{"compound": "yttrium lead tantalum oxide (YPb2TaO6)", "space_group": "P4/mmm", "system": "at 12 GPa", "method": "DFT-LDA", "average volume per atom [Å³ per atom]": 13.3}
{"compound": "GeSb2SeTe3", "space_group": "Imm2", "system": "at 3 GPa", "method": "DFT (PBEsol)", "average volume per atom [Å³ per atom]": 27.9}
{"compound": "Ag2ZnO4", "space_group": "I41/amd", "method": "MACE-MPA-0 (machine-learned potential)", "average volume per atom [Å³ per atom]": 13.8}
{"compound": "gallium aluminum oxide (GaAlO3)", "space_group": "R3c", "system": "+1.2% biaxial strain in the (0001) plane", "method": "PET-OMat-S (machine-learned potential)", "average volume per atom [Å³ per atom]": 9.5}
{"compound": "B13Ge2", "space_group": "R-3m", "method": "r2SCAN meta-GGA", "average volume per atom [Å³ per atom]": 9.3}
{"compound": "molybdenum titanium sulfide (Mo2TiS6)", "space_group": "C2/m", "method": "DFT-LDA", "average volume per atom [Å³ per atom]": 16.7}
{"compound": "tin silicide (SnSi3)", "space_group": "Pmma", "system": "+1.5% uniaxial strain along [010]", "method": "DFT (PBE)", "average volume per atom [Å³ per atom]": 23.9}
{"compound": "intermetallic VAl", "space_group": "P4/mmm", "method": "DFT (PBE)", "average volume per atom [Å³ per atom]": 14.3}
{"compound": "indium tungsten oxide (In6WO12)", "space_group": "R-3", "system": "+2% uniaxial strain along [11-20]", "method": "DFT (PBEsol)", "average volume per atom [Å³ per atom]": 12.3, "observed": "unstrained In6WO12 (R-3): volume 12.19 Å³/atom (diffraction)"}
{"compound": "zirconium tantalum nitride (ZrTa2N3)", "space_group": "C2/m", "system": "at 10 GPa", "method": "DFT (PBE)", "average volume per atom [Å³ per atom]": 10.8}
{"compound": "MoGeC2", "space_group": "P3m1", "system": "+3% uniaxial strain along [0001]", "method": "PET-MAD-S 1.6 (machine-learned potential)", "average volume per atom [Å³ per atom]": 12.5}
{"compound": "GeSi3O8", "space_group": "C2", "system": "+1.6% biaxial strain in the (001) plane", "method": "DFT-LDA", "average volume per atom [Å³ per atom]": 14.2}
{"compound": "Ba2HfZrO6", "space_group": "P4/mmm", "method": "DFT (PBEsol)", "average volume per atom [Å³ per atom]": 14.5}
{"compound": "PbCd4Se5", "space_group": "Imm2", "method": "DFT (PBE)", "average volume per atom [Å³ per atom]": 31.8}
{"compound": "intermetallic Mn2FeCo", "space_group": "Pmmm", "system": "+0.5% biaxial strain in the (001) plane", "method": "MEAM (force field)", "remark": "doubtful: it relaxed to a cell whose proportions differ from the given one's by over 8%", "average volume per atom [Å³ per atom]": 11.8}
{"compound": "scandium barium niobium oxide (ScBa2NbO6)", "space_group": "P4/mmm", "method": "DFT (PBEsol)", "average volume per atom [Å³ per atom]": 13.8}